Simulation summary

At the LDA level, CuSrSi in P6₃/mmc shows a D(E) averaged from about 0.2 eV below to about 0.2 eV above E_F of 0.690 states/eV per atom. At the r2SCAN level, Al₃AuPd₂ in P4/mmm (with the lattice vectors of Pd₂NiAl₃) shows an ab-plane electron-phonon resistivity at 300 K of 5.784 μΩ cm, a c-axis electron-phonon resistivity at 300 K of 6.764 μΩ cm, a λ of 0.336 and an electron mean free path (EMFP) at 300 K of 19.46 nm. At the N12-SX level, RuAl2 in Fddd (-3% biaxial strain in the (001) plane) shows an average volume per atom of 13.0 A^3/atom. According to LDA, CoLuBN in P4/nmm has a formation energy from the elements of -1.36 eV per atom. At the r2SCAN level, Au4Zn in I4/mmm shows an ab-plane electron-phonon resistivity at 300 K of 6.361 μΩ cm, a c-axis electron-phonon resistivity at 300 K of 7.409 μΩ cm, a λ of 0.389 and an electron mean free path (EMFP) at 300 K of 14.76 nm. According to r2SCAN, Al₂GaB₂N₅ in Imm2 (remark: doubtful) has an orientationally averaged effective hole mass (harmonic average) of 0.685 m_0. At the HSE06 level, PdSrH₆ in R3̄m shows a theoretical band-gap energy of 2.73 eV. According to LAK, NbTiY₂Ge₂ in P4̄m2 has a net magnetization of 0.00 μB per atom. According to PET-OMat-S+D3(BJ) (machine-learned potential), ScYN₂ in Pmmn (+1.5% biaxial strain in (001), no Poisson relaxation) has a strain energy of 7.705 meV atom⁻¹ and an average in-plane stress (tensile positive) of 6.218 GPa. At the HSE06 level, elemental silicon in P6̄2m shows a theoretical band-gap energy of 0.00 eV. As measured, Si (phase not stated) has a band gap of 1.12 eV (indirect, intrinsic). According to DD-PBE0, Pt₂SnS₄Se₂ in P3m1 (-1.5% axial strain in the [11̄00] direction) has a theoretical direct band gap of 1.413 eV. At the PET-OMAD-S (machine-learned potential) level, ZrHgAg₂STe₃ in Cm shows a Hill shear modulus of 6.88 GPa, a VRH-averaged elastic modulus E of 19.48 GPa, a Poisson's ratio ν_H in the Hill approximation of 0.417, a polycrystalline longitudinal sound velocity of 2.754 km/s, a polycrystalline transverse sound velocity of 1.040 km/s and an elastic-constant Debye temperature T_D of 112.9 K. At the vdW-DF-C09 level, Ga₄BaSi₃ in P4/mmm (with the lattice vectors of BaGa₄Al₃) shows a theoretical band-gap energy of 0.00 eV. According to PET-OMat-S (machine-learned potential), germanium(II) oxide in P2₁3 has an average volume per atom of 15.1 A^3/atom. According to WC, TaZrCN in P63mc (on the lattice of TaNbCN) has a D(E) averaged from about 0.2 eV below to about 0.2 eV above E_F of 0.245 states/eV per atom. According to rMS-RPBEl, CuV₂Si in P4/mmm (with the lattice vectors of V₂CuAl) (remark: doubtful) has a mean magnitude of the group velocity on the Fermi surface of 3.792 10⁵ m/s. At the PBEsol level, ZrHf₃C in Pm3̄m shows an average volume per atom of 18.5 A^3/atom. According to r2SCAN+D3(BJ), AgCaP in F4̄3m has an average volume per atom of 21.5 A^3/atom. Experimentally, AgCaP (P-62m) has a volume of 19.93 Å³/atom (diffraction). According to HSE06, NbLaMg₂O₆ in I4/m has a theoretical direct band gap of 2.982 eV. At the HSE06 level, PdRhAs in P4/nmm shows a D(E) averaged from about 0.2 eV below to about 0.2 eV above E_F of 0.118 states/eV per atom, a Hill shear modulus of 54.87 GPa, a VRH-averaged elastic modulus E of 148.8 GPa, an elastic stiffness coefficient c11 of 231.3 GPa, an elastic stiffness coefficient c12 of 130.8 GPa and an elastic stiffness coefficient c13 of 127.0 GPa. According to HSE06, Al₃AsSb₂ in P4̄m2 has a theoretical band-gap energy of 1.40 eV. According to HSE06, Ta2N in P63/mmc has an average volume per atom of 13.3 A^3/atom. According to HSE03, orthorhombic CuGeO3 in Pmma (+1% biaxial strain in the (001) plane) (remark: not the ground state) has a maximum local spin moment of 0.774 μ_B. At the PBEsol level, HfAuAg2 in I4/mmm shows an average volume per atom of 17.5 A^3/atom.